ordered GeZr0.5Ti0.5O4 (P2), ε_biax = +1.5% in the (001) plane, all other strains zero by MACE-MPA-0+D3(BJ) (machine-learned potential) -> total energy per atom referenced to zero strain 6.527 meV atom⁻¹, half-trace of the in-plane stress tensor (compression negative) 5.633 GPa
anti-Ruddlesden-Popper Ca4Sb2O, under biaxial strain of -3% in the (001) plane by DFT-r2SCAN -> total energy per atom referenced to zero strain 19.52 meV atom⁻¹, half-trace of the in-plane stress tensor (compression negative) -4.243 GPa
ordered Ti0.5Zr0.5O2 (R-3m) by PW91 -> calculated electronic band gap 1.53 eV; vs expt.: Ti0.5Zr0.5O2 (alloy, Pbcn): band gap = 3.65 eV (diffuse reflectance at room temperature)
CdNiSeTe (R3m) by DFT-PBEsol -> volume 24.3 Å³/atom
Zr3Sn3N8 (R-3m) by BLYP -> volume 14.3 Å³/atom
SnSe2, sheet, +2.4% biaxial strain in its plane by DFT-PBE -> E_vac − E_CBM 5.38 eV
In3P2As (P3m1), under biaxial strain of +1% in the (0001) plane by DFT (LDA) -> volume 25.9 Å³/atom
Y3TaO7 (Cmcm), ε_biax = +2% in the (001) plane, all other strains zero by DFT-PBE -> hole conductivity effective mass (directional harmonic mean) 1.711 mₑ, half-trace of the in-plane stress tensor (compression negative) 6.359 GPa
anatase HfO2 by PBE0@PBE -> calculated electronic band gap 6.92 eV; vs expt.: HfO2 (amorphous): band gap = 5.7 eV (electron energy loss spectroscopy)
InGaNAs (R3m) by rSCAN (remark: doubtful) -> DOS near EF (about ±0.2 eV) 0.270 states/eV per atom, Fermi velocity averaged over the Fermi surface 3.612 10⁵ m/s
GeSi2N4 (Cc), under biaxial strain of +2% in the (001) plane by DFT-PBEsol (remark: doubtful) -> hole conductivity effective mass (directional harmonic mean) 1.283 mₑ, total energy per atom referenced to zero strain 11.40 meV atom⁻¹
ordered W0.5Mo0.5 (R-3m) by SevenNet-0 (machine-learned potential) -> energy difference ΔE with respect to the Cmmm phase 138.3 meV atom⁻¹